First-principles data

r²SCAN gives Ru3Zr5 (space group P4/mmm, #123) (lattice fixed to that of Ti5Ru3) (remark: without LO-TO splitting) a highest optical phonon frequency at Γ of 308 cm-1.
GGA-PBEsol gives Zr4PdHg (space group P4/mmm) (remark: without LO-TO splitting) a highest optical phonon frequency at Γ of 215 cm-1.
GGA-PBEsol gives Ga2GeS (space group I-42d) (remark: without LO-TO splitting) a highest optical phonon frequency at Γ of 291 cm-1.
PET-MAD-S 1.6 (machine-learned potential) gives ordered InP0.75Sb0.25 (space group Amm2, #38) (+1.5% (100) biaxial strain) (remark: without LO-TO splitting) a highest optical phonon frequency at Γ of 299 cm-1.
r²SCAN predicts that ordered AlP0.75Sb0.25 (space group R3m, #160) (uniaxial strain ∥ [0001]: -1.2%) (remark: without LO-TO splitting) has a highest optical phonon frequency at Γ of 465 cm-1.
r²SCAN gives Al6AsP5 (space group P3m1, #156) (under an applied pressure of 0.5 GPa) (remark: without LO-TO splitting) a highest optical phonon frequency at Γ of 487 cm-1.
GGA-PBEsol predicts that ordered Si1.5Ge0.5C3 (space group Cm, #8) (+0.75% (100) biaxial strain) (remark: without LO-TO splitting) has a highest optical phonon frequency at Γ of 939 cm-1.
PET-MAD-S 1.6 (machine-learned potential) gives SrLaAu2P2 (space group P-3m1) (remark: without LO-TO splitting) a highest optical phonon frequency at Γ of 204 cm-1.
r²SCAN predicts that AgF2Na (space group P2_1/m, #11) (uniaxial strain ∥ [100]: +1%) (remark: without LO-TO splitting) has a highest optical phonon frequency at Γ of 311 cm-1.
r²SCAN gives CaZn2P2 (space group P-3m1) (+3% uniaxial strain along [11-20]) (remark: without LO-TO splitting) a highest optical phonon frequency at Γ of 302 cm-1.
PET-OMAD-S (machine-learned potential) gives ScTi5 (space group P-62m, #189) (remark: without LO-TO splitting) a highest optical phonon frequency at Γ of 262 cm-1.
As measured, NiSi (Pnma) has a highest zone-centre phonon of 398 cm⁻¹ (film, Raman scattering at room temperature). GGA-PBEsol predicts that MnP-type NiSi (space group Pnma) (remark: without LO-TO splitting) has a highest optical phonon frequency at Γ of 413 cm-1.
HSEsol gives MoTaTiW (space group Pmmm, #47) (remark: without LO-TO splitting) a highest optical phonon frequency at Γ of 276 cm-1.
r²SCAN gives ordered In0.2Al0.8P0.8As0.2 (space group R3m, #160) (uniaxial strain ∥ [1-100]: +1%) (remark: without LO-TO splitting) a highest optical phonon frequency at Γ of 470 cm-1.
As measured, GaS (3R rhombohedral R-3m) has a highest zone-centre phonon of 362 cm⁻¹ (film, Raman). rev-vdW-DF2 gives GaS (space group R-3m) (-0.5% uniaxial strain along [0001]) (remark: without LO-TO splitting) a highest optical phonon frequency at Γ of 354 cm-1.
PET-MAD-S 1.6+D3(BJ) (machine-learned potential) gives BaCaBeSb2 (space group Cmc21) (at 1 GPa) (remark: without LO-TO splitting) a highest optical phonon frequency at Γ of 386 cm-1.
r²SCAN predicts that GeS5Sr4 (space group I4/mmm, #139) (remark: without LO-TO splitting) has a highest optical phonon frequency at Γ of 303 cm-1.
GGA-PBEsol predicts that CTi2Zr (space group P6_3/mmc, #194) (remark: without LO-TO splitting) has a highest optical phonon frequency at Γ of 640 cm-1.
GGA-PBEsol predicts that Ag2Cl6CsY (space group R-3, #148) (remark: without LO-TO splitting) has a highest optical phonon frequency at Γ of 251 cm-1.
PET-OMat-S (machine-learned potential) gives ThSi2-type YSi2 (space group I41/amd) (-1.5% biaxial strain in the (110) plane) (remark: without LO-TO splitting) a highest optical phonon frequency at Γ of 412 cm-1.
GGA-PBEsol predicts that GaAl2As3 (space group I-4m2) (+2.4% biaxial strain in the (110) plane) (remark: without LO-TO splitting) has a highest optical phonon frequency at Γ of 377 cm-1.
HSE gives AlHfZr6 (space group P-6m2, #187) (remark: without LO-TO splitting) a highest optical phonon frequency at Γ of 232 cm-1.
GGA-PBEsol predicts that Al4Ir5Mo2Ru (space group I4/mmm, #139) (remark: without LO-TO splitting) has a highest optical phonon frequency at Γ of 383 cm-1.
r²SCAN predicts that NaBiSTe (space group R3m) (remark: without LO-TO splitting) has a highest optical phonon frequency at Γ of 201 cm-1.
r²SCAN gives Fr6Te2SeS (space group P3) (remark: without LO-TO splitting) a highest optical phonon frequency at Γ of 366 cm-1.
rVV10 gives Hf2Se4SnTe2 (space group P3m1, #156) (lattice fixed to that of Hf2TiSe4Te2) (remark: without LO-TO splitting) a highest optical phonon frequency at Γ of 219 cm-1.
GGA-PBEsol predicts that SrCa4Mg (space group P4/mmm) (remark: without LO-TO splitting) has a highest optical phonon frequency at Γ of 195 cm-1.
MACE-MPA-0 (machine-learned potential) gives Mn2OSe (space group P3m1) (at 1 GPa) (remark: without LO-TO splitting) a highest optical phonon frequency at Γ of 373 cm-1.
r²SCAN predicts that ErPPt (space group F-43m, #216) (remark: doubtful: the run may have ended in a false, metastable or unconverged electronic or spin state; without LO-TO splitting) has a highest optical phonon frequency at Γ of 177 cm-1.
In experiments on FeSi (cubic B20, P213) at ambient pressure, the highest zone-centre phonon is 436 cm⁻¹ (Raman scattering). PET-OMAD-S (machine-learned potential) predicts that FeSi (space group Pm-3m) (at 6 GPa) (remark: without LO-TO splitting) has a highest optical phonon frequency at Γ of 344 cm-1.
As measured, unstrained As2Te3 (R-3m) has a highest zone-centre phonon of 198.3 cm⁻¹ (powder, 295 K, Raman scattering). rVV10 gives beta-As2Te3 (+0.8% (0001) biaxial strain) (remark: without LO-TO splitting) a highest optical phonon frequency at Γ of 179 cm-1.
GGA-PBEsol predicts that Sr2Zn4AlInSi2 (space group C2) (remark: without LO-TO splitting) has a highest optical phonon frequency at Γ of 337 cm-1.